| Crystal | Symmetry | System | experiment | Theory | Remark | Highest zone-center phonon frequency [cm⁻¹] |
|---|---|---|---|---|---|---|
| Co$_{2}$AlGe | P4/mmm, #123 | - | - | HSE12s | doubtful; without LO-TO splitting | 332 |
| Ga3AlN4 | R3m | -0.8% uniaxial strain along [11-20] | - | DFT-r2SCAN | without LO-TO splitting | 788 |
| YSc$_{2}$AlN$_{4}$ | R3m, #160 | - | - | DFT-PBEsol | without LO-TO splitting | 665 |
| B2 RhMg | - | - | - | PET-OMAD-S (machine-learned potential) | without LO-TO splitting | 284 |
| CuAu-type NbIr | - | +1.6% biaxial strain parallel to (110), zero out-of-plane strain | - | DFT-r2SCAN | without LO-TO splitting | 186 |
| Y3Ge2 | R-3m | - | - | HSE06+D3(BJ) | without LO-TO splitting | 197 |
| Hf$_{2}$Ti$_{2}$O | P-3m1, #164 | - | - | DFT-HSE06 | without LO-TO splitting | 459 |
| CsFeF$_{6}$ | R-3m, #166 | same cell size and shape as FrFeF$_{6}$ | - | B3LYP | without LO-TO splitting | 665 |
| Co4CuAgAl2 | Cmmm | +4.5% biaxial strain in the (001) plane | - | EAM (force field) | without LO-TO splitting | 342 |
| LiMgH3 | R3c | +2.25% shear strain between [11-20] and [1-100] | - | DFT-r2SCAN | without LO-TO splitting | 1431 |
| ZrFe$_{5}$O$_{3}$ | P31m, #157 | - | - | DFT-r2SCAN | without LO-TO splitting | 549 |
| InCl | P6$_{3}$/mmc, #194 | - | - | DFT (LDA) | without LO-TO splitting | 106 |
| Cu4Hg2SiGeS8 | Pm | -0.5% uniaxial strain along [100] | - | DFT-PBEsol | without LO-TO splitting | 495 |
| HfMo$_{2}$SiC$_{4}$ | P3m1, #156 | - | - | DFT-PBEsol | without LO-TO splitting | 763 |
| BaZnCu2P2 | P-3m1 | - | - | DFT-HSE06 | without LO-TO splitting | 284 |
| rock-salt CdO | - | -2.25% biaxial strain parallel to (110), zero out-of-plane strain | unstrained CdO (rocksalt, Fm-3m): highest zone-centre phonon = 262 cm⁻¹ (infrared measurements) | DFT-HSE06 | without LO-TO splitting | 310 |
| RbK2H2F | I4/mmm | - | - | DFT-PBEsol | without LO-TO splitting | 737 |
| V$_{2}$AlC MAX phase | - | +4.5% [1-100] uniaxial strain | - | DFT-HSE06 | without LO-TO splitting | 724 |
| HfWTi$_{2}$C$_{4}$ | R3m, #160 | - | - | DFT-PBEsol | without LO-TO splitting | 724 |
| MgPtO$_{3}$ | Cmcm, #63 | - | - | GAM | without LO-TO splitting | 624 |
| Mg$_{2}$SiGeAs$_{4}$ | I-4, #82 | - | - | WC | without LO-TO splitting | 388 |
| ordered Cs$_{0.75}$Rb$_{0.25}$Au | Pm-3m, #221 | - | - | DFT-r2SCAN | without LO-TO splitting | 64 |
| La2ZnSi | Pmc21 | - | - | MACE-MPA-0 (machine-learned potential) | without LO-TO splitting | 222 |
| YTiIr2Al | I-4m2 | - | - | optB88-vdW | without LO-TO splitting | 350 |